Compound & Space group & System & Functional & Volume per atom [Å³/atom] & experiment \\
\hline
CdZnSe2 & R3m & -2% biaxial strain in the (0001) plane & DFT-PBEsol & 24.5 & - \\
orthorhombic SrNbO$_3$ & No. 74 & - & DFT-PBEsol & 12.9 & SrNbO3 (Pnma): volume 13.07 Å³/atom (diffraction) \\
pilsenite (Bi$_4$Te$_3$) & - & - & DFT-HSE06 & 35.3 & volume 34.22 Å³/atom (diffraction) \\
tetragonal Cs$_2$BaCl$_2$Br$_2$ & No. 139 & - & mBEEF & 47.1 & - \\
tetragonal ZnHg$_3$Se$_4$ & No. 121 & - & PET-MAD-S 1.6+D3(BJ) (machine-learned potential) & 27.3 & - \\
cubic InN & No. 216 & (110) in-plane biaxial strain of -4.5% & HSE12s & 14.5 & unstrained InN (P63mc): volume 15.39 Å³/atom (diffraction) \\
tetragonal Ge$_2$SiC & No. 115 & [110] axis strained uniaxially by +2.25% & PET-OMat-S (machine-learned potential) & 17.0 & - \\
monoclinic Cu$_2$Sc$_2$STe$_3$ & No. 5 & (100) in-plane biaxial strain of +0.5% & PET-OMat-S+D3(BJ) (machine-learned potential) & 22.3 & - \\
monoclinic ScNbO$_4$ & No. 12 & - & DFT-r2SCAN & 13.8 & - \\
orthorhombic YRuIr & No. 74 & (001) in-plane biaxial strain of -1.5% & DFT-HSE06 & 17.4 & - \\
cubic LiCu$_3$TiTe$_4$ & No. 215 & - & DFT-HSE06 & 25.5 & - \\
Ti2CSi & P63/mmc & +1% biaxial strain in the (0001) plane & PET-MAD-S 1.6 (machine-learned potential) & 13.1 & - \\